First-principles data

Crystal	Space group	Case	Functional	Remark	Result	lab value
palladium	-	-	DFT (PBEsol)	-	bulk modulus B 204 GPa	bulk modulus = 180 GPa (fcc)
orthorhombic stannous oxide	No. 31	-	rev-vdW-DF2	-	lattice parameter along the a axis 3.365 Å; cell parameter along the b axis 5.862 Å; cell parameter along the c axis 3.860 Å; density 5.874 g cm⁻³; mean nearest-neighbour (NN) spacing 2.149 Å; shortest Sn–X distance (X any atom) 2.149 Å	SnO (P4/nmm): density = 6.53 g/cm³ (specific gravity)
α-Ga2O3	R-3c	+1% uniaxial strain along [0001]	DFT (PBEsol)	-	average volume per atom 9.8 Å^3/atom	unstrained Ga2O3 (C2/m): volume = 10.44 Å³/atom (273 K, diffraction)
monoclinic Li₇TaAs₄	No. 15	-	r2SCAN meta-GGA	doubtful	hole conductivity effective mass (directional harmonic mean) 1.313 m0	-